With revPBE, we obtain for claudetite (As2O3) (remark: it relaxed far from the starting structure) a volume of 25.5 Å³ per atom. In the lab, it shows a volume of 15.30 Å³/atom (diffraction).
Calculations on V6BaO11 (space group P6_3/mmc, no. 194) with PBE yield a volume of 10.9 Å³ per atom.
With LDA, we obtain for YbPO4 (space group I4_1/amd, no. 141) a volume of 11.2 Å³ per atom. As measured, YbPO4 (I41/amd) has a volume of 11.52 Å³/atom (diffraction).
With PBE0, we obtain for CeTl2P2S7 (space group P2_1/c, no. 14) a volume of 27.2 Å³ per atom. When it is measured, the volume is 25.06 Å³/atom (175 K, diffraction).
Calculations on Rb2CO3 (space group P2_1/c, no. 14) with r²SCAN0 yield a volume of 17.8 Å³ per atom. Experimentally, Rb2CO3 (P21/c) has a volume of 17.97 Å³/atom (diffraction).
Calculations on C15 Cr2Nb (space group Fd-3m, no. 227) with optB88-vdW yield a volume of 13.9 Å³ per atom. Experimentally, it has a volume of 14.13 Å³/atom (diffraction).
With revPBE+D3, we obtain for L21 AlZrPd2 a volume of 16.0 Å³ per atom.
Calculations on B2 RuSc (space group Pm-3m, no. 221) with HSEsol yield a volume of 15.8 Å³ per atom. Measurements on it find a volume of 16.43 Å³/atom (diffraction).
With PBE+D3, we obtain for altaite (PbTe) a volume of 33.9 Å³ per atom. Experimentally, PbTe (Fm-3m) has a volume of 33.61 Å³/atom (298 K, diffraction).
With HSE06, we obtain for PbBi2S4 (space group Pnma) (remark: it relaxed far from the starting structure) a volume of 26.2 Å³ per atom. As measured, it has a volume of 25.19 Å³/atom (diffraction).
Calculations on filled skutterudite Ru4LaP12 with PBE yield a volume of 15.7 Å³ per atom.
Calculations on tetragonal rutile SnO2 with BEEF-vdW yield a volume of 12.7 Å³ per atom. When it is measured, the volume is 11.91 Å³/atom (diffraction).